Computed values

When MnNi5Ga4 (P4/mmm, no. 123) is calculated with MACE-MPA-0 (machine-learned potential) (remark: without LO-TO splitting), the maximum zone-center phonon frequency (no LO-TO splitting) is 252 1/cm.

We ran r2SCANh on InGa6P4Sb3 (Cm) (+1.5% uniaxial strain along [010], other dimensions held) and found that its theoretical smallest direct gap is 0.819 eV and its 50th-percentile optical transition energy is 4.287 eV.

We ran SevenNet-l3i5 (machine-learned potential) on ZrMnRh2 (P4/mmm) and found that its formation enthalpy is -0.60 eV atom⁻¹.

When CaLaGdCu6 (P6/mmm, no. 191) is calculated with DFT (PBEsol), the D(E) averaged from about 0.4 eV below to about 0.4 eV above E_F is 0.733 states/eV per atom, the spin polarization near E_F is -16.78 %, the max. Γ phonon freq. (computed cell) is 229.8 1/cm, the maximum site-projected spin moment is 7.048 Bohr magnetons and the ΔE vs. P-6m2 order is -0.532 meV atom⁻¹.

When L12 YPt3 (Pm-3m, no. 221) is calculated with DFT (PBEsol), the D(E) averaged from about 0.2 eV below to about 0.2 eV above E_F is 0.739 states/eV per atom.

We ran DFT (r2SCAN) on Mo3Mg (Pm-3n, no. 223) and found that its formation enthalpy is 0.28 eV atom⁻¹.

We ran PBE+U on Co5BiO8 (R-3m, no. 166) and found that its net magnetic moment μ is 0.14 μ_B/atom.

When Fr2NiH4 (I4/mmm, no. 139) (under 3 GPa) is calculated with DFT (PBEsol), the photon energy at which the absorption coefficient reaches 10 μm⁻¹ is 2.638 eV, the power reflection coefficient at 589 nm is 15.46 %, the n at 589 nm is 2.251, the extinction coefficient k at 589 nm is 0.286, the n at 193 nm is 2.008 and the extinction coefficient k at 193 nm is 0.922.

When Cr3Fe5 (Cmmm, no. 65) (-2% biaxial strain parallel to (001)) is calculated with MEAM (force field), the ΔE vs. the undeformed cell is 4.275 meV atom⁻¹ and the mean biaxial stress (tension positive) is -3.054 GPa.

When NbMoAl6 (P4/mmm, no. 123) (-1.5% uniaxial deformation along [001]) is calculated with optB88-vdW, the mean atomic volume is 15.5 Å3/atom.

When CaTaNO2 (P4/mmm) is calculated with DFT (PBEsol), the reciprocal of the direction-averaged inverse hole effective mass is 0.263 m₀, the G_VRH is 121.8 GPa, the VRH Young's modulus is 307.0 GPa, the single-crystal elastic constant C11 is 460.2 GPa and the single-crystal elastic constant C12 is 83.42 GPa.

We ran hybrid DFT (HSE06) on Fe7Al (I4/mmm, no. 139) (remark: doubtful: it includes the strain energy of another functional's geometry) and found that its formation enthalpy is 0.01 eV atom⁻¹.

We ran hybrid DFT (HSE06) on LiSc2BiO6 (R3, no. 146) (-0.75% biaxial strain parallel to (0001)) and found that its (0001) out-of-plane strain is 0.574 %.

We ran EV93 on NbS2H (R3m) and found that its reciprocal of the direction-averaged inverse hole effective mass is 1.049 m₀.

We ran rev-vdW-DF2 on In2AlGa3Se6 (P1, no. 1) (ordered variant in P1) and found that its ΔE vs. Cm order is 0.435 meV atom⁻¹.

When C4Cl6 (C2/m) (at 3 GPa) is calculated with HSE06+D3, the theoretical energy gap is 5.30 eV.

When Ga3AlTeSe3 (P3m1, no. 156) (under 2 GPa) is calculated with r2SCAN+D3(BJ), the mean atomic volume is 24.6 Å3/atom.

We ran hybrid DFT (HSE06) on Be2Zn2STe3 (Pmm2, no. 25) and found that its mean atomic volume is 23.2 Å3/atom.

When V2Au (C2/m) is calculated with SevenNet-0 (machine-learned potential), the B_0 is 185 GPa.

We ran DFT-LDA on HgAsP (C2) (remark: doubtful: it includes the strain energy of another functional's geometry) and found that its formation enthalpy is 0.09 eV atom⁻¹.

We ran WC on Mg2BiI (P4/mmm, no. 123) and found that its single-crystal elastic constant C44 is 19.85 GPa.

We ran DFT (PBEsol) on MnPtCo3Ni3 (Amm2) (+1% biaxial strain in the (010) plane) and found that its longest Mn bond length in the first coordination shell is 2.621 Å and its (010) out-of-plane strain is -1.274 %.

When WAu3 (Pmmn, no. 59) (+0.75% uniaxial deformation along [010]) is calculated with DFT (r2SCAN), the mean atomic volume is 16.9 Å3/atom.

When Sr2NbO4 (I4/mmm, no. 139) is calculated with DFT (PBEsol), the theoretical energy gap is 0.00 eV.

When ordered In0.625Ga0.375N (C2/m, no. 12) is calculated with DFT (r2SCAN) (remark: doubtful: two programs disagree under PBEsol), the formation enthalpy is 0.04 eV atom⁻¹.

When Be12V (I4/mmm, no. 139) is calculated with DFT (PBEsol), the mean atomic volume is 8.2 Å3/atom.

We ran HSEsol on Pt2CoPdNi4Si4 (Fmm2, no. 42) and found that its D(E) averaged from about 0.4 eV below to about 0.4 eV above E_F is 0.237 states/eV per atom.

We ran SevenNet-0+D3(BJ) (machine-learned potential) on C6H14Cl4CoP2 (P21/c, no. 14) and found that its lowest Γ-point phonon frequency excluding acoustic modes (imaginary reported as negative) is 25.45 1/cm.

When URhSb (F-43m) is calculated with BEEF-vdW, the single-crystal elastic constant C12 is 74.35 GPa, the single-crystal elastic constant C44 is 29.44 GPa, the maximum site-projected spin moment is 2.132 Bohr magnetons, the Poisson's ratio (Voigt–Reuss–Hill average) is 0.348, the longitudinal acoustic velocity (polycrystalline average) is 3.796 km s⁻¹ and the aggregate shear-wave velocity V_S is 1.831 km s⁻¹.

When La4AsTe3 (Cmmm, no. 65) is calculated with PET-MAD-S 1.6 (machine-learned potential), the formation enthalpy is -1.89 eV atom⁻¹.

When L12 AgCu3 is calculated with rev-vdW-DF2, the B_0 is 133 GPa.

When CsSn2Br5 (I4/mcm, no. 140) is calculated with PBE0-1/3, the theoretical smallest direct gap is 4.531 eV. Experiment gives CsSn2Br5 (I4/mcm) an optical gap of 3.3 eV (powder, diffuse reflectance).